First-principles data

the (010) AsGa₃InPSb₂ surface [#8] (6.3-Å-thick slab) was studied in GGA-PBEsol, where its ionisation energy equals 4.87 eV.

Within HSE06@PBE, the (010) CaCdO₈S₂ surface [#38] (3.5-Å-thick slab) is found to have an ionisation energy of 8.62 eV.

Within r²SCAN, a thin (11-20)-oriented layer of ordered Mg₀.₅Cd₀.₅S (thickness ≈ 8 Å, indexed as {110} in the underlying cubic cell, Te substituted for the outermost S) is found to have an ionisation energy of 5.29 eV.

Within PW91, the (10-10) Al₅GaN₆ surface [#157] (14.1-Å-thick slab) is found to have an ionisation energy of 5.90 eV.

Measurements on S2Sn (2H polytype, hexagonal layered, P-3m1) find an ionisation energy of 6.44 eV (single crystal, (001) face, 300 K, XPS valence band and secondary electron cut-off). Within BLYP+D3(BJ), the (001) S₂Sn surface [#227] (7.9-Å-thick slab) is found to have an ionisation energy of 5.65 eV.

the (001) CsGaS₂-mC16 surface [#15] (5.5-Å-thick slab) was studied in HSE, where its ionisation energy equals 5.67 eV.

The (11-20) surface of InGaAlSb3 [P3m1] (6.6 Å film) was studied in DFT-LDA, where its ionisation energy equals 4.79 eV.

Within HSE06@PBE, the (110) Cd₂Te₃Zn surface [#36] (4.4-Å-thick slab) is found to have an ionisation energy of 6.12 eV.

Within r²SCAN, the (010) AlGaS₃ surface [#9] (9.6-Å-thick slab) is found to have an ionisation energy of 6.65 eV.

Within HSE03, a 2D sheet of Bi₂GeTe₄ [#166] (2L) is found to have an ionisation energy of 5.10 eV.

A 2D sheet of ordered Al₀.₂₅Ga₀.₇₅Te was studied in PBE0@PBE, where its ionisation energy equals 5.68 eV.

the (010) Cd₂O₄Si surface [#55] (9.7-Å-thick slab) was studied in DFT-LDA, where its ionisation energy equals 5.54 eV.